OH-terminated amorphous TiO2 (4.1 OH nm⁻²), HfCl4 adsorbed on a full inhibitor layer of (dimethylamino)trimethylsilane (bound by SiMe3(NMe2) + H* → SiC3H9* + C2H7N; 3.4 per nm²), less one molecule per cell,, 1.46 nm² cell, gas at 10 Pa by transition-state theory on HSE06-D3(BJ)//r²SCAN+rVV10 (remark: not checked against measurements; one patch of a glass that a learned potential made; with estimated vibrations) -> log10 of the equilibrium fractional coverage by the intact molecule at 250 °C, ignoring reactions 0.0
orthorhombic Si2ON2 (Cmc21), magnesium substituting for silicon (Mg_Si) by r2SCAN (remark: this charge state isn't settled) -> shortest Mg–O separation, defect charge +4 1.89 Å, Mg off-site displacement, q = +4 3.08 Å, shortest Mg–O separation, defect charge +2 1.89 Å, Mg off-site displacement, q = +2 3.18 Å, shortest Mg–O separation, defect charge 0 1.80 Å, Mg off-site displacement, q = 0 0.26 Å
an isolated pair of neutral He and Fe atoms, lowest electronic state found, head-on collision, by centre-of-mass energy by scalar-relativistic LDA (remark: not checked against measurements) -> turning-point distance for a collision energy of 1 eV 1.460 Å, turning-point distance for a collision energy of 3 eV 1.178 Å, turning-point distance for a collision energy of 10 eV 0.957 Å, turning-point distance for a collision energy of 30 eV 0.752 Å, turning-point distance for a collision energy of 100 eV 0.529 Å, turning-point distance for a collision energy of 300 eV 0.3625 Å
alpha-Ge, carbon–hydrogen complex (C_Ge–H_i), at the measured lattice, charge -1, C3v symmetry, local vibrational mode: the highest of 4, mainly a stretch of C-H by r2SCAN -> fraction of the mode's kinetic energy localized on the defect's H atom 0.93, fraction of the mode's kinetic energy localized on the defect's C atom 0.07, angle between ⟨111⟩ and the displacement of the defect H atom 0 deg
the reaction IrF6* → IrF5* + F* on Ir(111) precovered with 3.9 NH per nm², 1.03 nm² cell by rev-vdW-DF2 (remark: the layer has a lower arrangement that the search missed; the barrier may be far too high, as the path may not begin at the reactant's lowest pose; the search may have missed a lower arrangement of the layer) -> iridium-fluorine distance in the activated complex (bond being broken) 2.63 Å, magnitude of the TS imaginary frequency with the slab atoms held fixed 104 cm⁻¹, transition-state net Bader charge of the adsorbate -1.59 e, zero-point energy correction to the forward activation energy -0.01 eV
zirconium–silver neutral-atom pair in isolation, lowest electronic state found, the interaction energy over the bare nuclei's repulsion by scalar-relativistic r²SCAN (remark: not checked against measurements; r2SCAN's free Zr atom has a configuration that isn't the lowest in CCSD(T)) -> φ(r = 1.8 Å) 0.000359, φ(r = 2 Å) 0.000101, φ(r = 2.2 Å) -4.24e-05, φ(r = 2.4 Å) -0.000120
rock-salt MgO with 8 Ca for Mg in 16 formula units, one quasi-random cell, stress-free, space group P1, pseudocubic axes a ≤ b ≤ c by PBEsol on r²SCAN+rVV10 geometries (remark: not checked against measurements) -> ⟨Z*_aa⟩ of Ca 2.33 e, average Born dynamical charge of Ca along b 2.35 e, mean Ca Born charge Z* parallel to the c axis 2.35 e, ⟨Z*_aa⟩ of Mg 2.08 e, average Born dynamical charge of Mg along b 2.07 e, mean Mg Born charge Z* parallel to the c axis 2.07 e
quartz (SiO2) (P3221), arsenic substituting for oxygen (As_O), net spin 1 μB at charge 0 and 0 μB at charge -1 by DD-r²SCAN (remark: a lower state was found; such values missed their lab check) -> PL FWHM (0 K, electron capture, initial charge 0) 0.62 eV, free-to-bound emission linewidth at 0 K (hole capture in charge state -1) 0.62 eV
CoSn-type RhPb by TASK (remark: not checked against measurements; the lattice has imaginary phonons at 295 K in one or more functionals) -> product of bulk resistivity and electron mean free path for current along a, with constant mean free path 50.5 ×10⁻¹⁶ Ω m², resistivity–mean free path product for transport along c, constant-λ approximation 6.71 ×10⁻¹⁶ Ω m², product of bulk resistivity and electron mean free path, averaged over current directions, with constant mean free path 15.9 ×10⁻¹⁶ Ω m²
InGaZnO4 in the amorphous phase, O atom (bonded to 1 In, 1 Ga and 1 Zn; 1.70 Å from the defect) at interstitial H (charge +1; as a hydroxyl; nearest metals Ga at 2.4 Å, Ga at 2.5 Å, In at 2.5 Å, In at 2.6 Å and Zn at 3.3 Å) by r2SCAN (remark: not checked against measurements; a learned potential made the glass; without the cell's charged background, about 0.2 eV higher per unit of positive charge; with the core hole its sign may differ) -> initial-state O 1s binding energy relative to the average for oxygen in the defect-free film 0.17 eV, initial-state O 1s core-level binding energy shift relative to the same atom in the defect-free structure 0.53 eV
3C-SiC (F-43m), interstitial N, neutral, 1 unpaired electron, 1e20 defects/cm³ by PBEsol (partly with r²SCAN force constants) + T-matrix and Boltzmann transport (remark: the same calculation in r2SCAN missed its lab check; leaves out scattering by the defect's spin or reorientation; may not be converged in the phonon mesh; from a small supercell, whose images affect the defect strongly; rough, as its distortion may be an artifact of one k-point) -> lattice thermal conductivity κ_L at 300 K with the defect modeled as a massless force-constant perturbation 205 W/(m·K)
gas-phase electron-impact dissociative ionization ReO2F2 + e⁻ → O⁺ + ReOF2 + 2e⁻ by ωB97M-V//ωB97X-D3(BJ) (remark: not checked against measurements) -> thermochemical onset at 0 K 19.23 eV
AuCu3-type LuPt3 by PBEsol -> cell length a 4.025 Å; vs experiment: a = 4.027 Å (diffraction)
m-HfO2(001)/a-SiO2 heterostructure, O atom (bonded to 3 Hf at 2.03 to 2.24 Å; 2.2 Å from the defect's centre; 2.9 Å into the monoclinic HfO2 from the interface) at an O vacancy (charge +2; 1.8 Å into the monoclinic HfO2 from the interface) in a stack by PBEsol ΔSCF on HSE06 geometries (remark: atoms' shifts narrowly missed their lab check; one small model of the interface; atoms move off their sites) -> shift in the oxygen 1s binding energy from its average in the interior of the monoclinic HfO2 in the structure without the defect 0.51 eV, O 1s binding energy shift due to initial-state effects, taking as reference the mean line inside the defect-free monoclinic HfO2 layer 0.59 eV, final-state contribution to the O 1s core-level shift relative to the average line inside defect-free monoclinic HfO2 -0.08 eV
diamond cubic Si (Fd-3m), interstitial Si, charge +1, spin 1/2, about C3v symmetry, nucleus: Si with 4 Si at 2.35 to 2.38 Å, 3.06 Å from the atom with the most spin, mean of 3 alike by HSE06 (remark: this charge is never the stable one; the isotropic part lacks core polarization) -> eigenvalue of A(²⁹Si) closest to zero -16.1 MHz, median-magnitude eigenvalue of A(²⁹Si) -16.3 MHz, largest-magnitude principal value of the ²⁹Si hyperfine tensor -20.9 MHz
W (110), bare, butylphosphonic acid adsorbed, 1.13 nm² cell by optB88-vdW//r²SCAN+rVV10 (remark: not checked against measurements) -> non-dissociative adsorption energy (negative if bound) -1.84 eV
gas-phase reaction GeH3(OSiMe3) → GeH2 + SiMe3(OH) by transition-state theory on ωB97M-V//PBE0-D3(BJ) (remark: not checked against measurements) -> log10(k∞/s⁻¹) at 200 °C -14.1, log10(k∞/s⁻¹) at 300 °C -9.3, log10(k∞/s⁻¹) at 400 °C -5.9
gas-phase reaction PdCp(allyl) + H2O → PdCp(OH) + propene by r²SCAN-D4//PBE0-D3(BJ) (remark: not checked against measurements; a ground state's spin is unsure) -> reaction enthalpy at 298 K 146.2 kJ mol⁻¹
wurtzite AlN (P63mc), zinc substituting for aluminum (Zn_Al), net spin 1 μB at charge 0 and 0 μB at charge -1 by r2SCAN -> configuration coordinate displacement ΔQ for the 0/-1 transition 1.07 amu^½ Å, maximum ionic displacement between the 0 and -1 charge states 0.10 Å
gas-phase dissociation Ta(NtBu)(NEtMe)3⁺ → Ta(NtBu)(NEtMe)2⁺ (rearranged) + NEtMe by ωB97M-V//ωB97X-D3(BJ) (remark: not checked against measurements) -> energy of dissociation at 0 K 2.72 eV
Sb ad-cluster of 2 atoms on Ta(110), lowest form found, unreacted with the surface by PBEsol (remark: the same calculation in r2SCAN+rVV10 missed its lab check) -> island binding energy per atom with respect to well-separated adatoms (> 0 if bound) 0.02 eV, energy to remove one atom from the cluster as an isolated adatom 0.04 eV, E_bind per atom, free-atom reference (positive = stable) 4.83 eV
gaseous ZnEt(SH)⁻, doublet, anion of: ethyl(sulfanyl)zinc by ωB97X-D3(BJ) -> charge on the Zn atom from Hirshfeld population analysis (HPA) -0.06 e, q_Hirshfeld(Et) -0.44 e, net charge on the sulfhydryl group from Hirshfeld population analysis -0.49 e, Zn Hirshfeld spin population 0.74, Hirshfeld spin population on the ethyl ligand 0.15, Hirshfeld spin population on the sulfanyl ligand 0.10
gas-phase dissociative electron attachment e⁻ + ZnMe(OSiH3) → Zn(OSiH3)⁻ + CH3 by CCSD(T)//ωB97X-D3(BJ) (remark: not checked against measurements) -> thermochemical onset at 0 K 1.25 eV
rock-salt TiN, vacancy-mediated phosphorus diffusion on the nitrogen sublattice, path: the lowest for long-range travel by PBEsol (remark: a rival form or path lies close; not checked against measurements) -> ΔV_m (> 0 if the migration barrier rises under compression) 6.4 Å^3, dE_m/dε for in-plane biaxial strain, (001) plane (ε > 0 in tension, min. over orientations) -287 meV/%, biaxial strain sensitivity of the activation energy for migration, (001) plane, tension positive, signed maximum over orientations -143 meV/%, (∂E_m/∂ε)_min over orientations, uniaxial stress along [100], tension positive -119 meV/%, upper limit over orientations of the slope of hopping barrier versus tensile strain, uniaxial loading along [100] 0 meV/%